C8H7CoN3O2S2 (P-1): theory against experiment

Volume. Calculations give 11.74 Å³/atom with r2SCAN+rVV10. In the lab it is 12.50 Å³/atom (298 K, diffraction).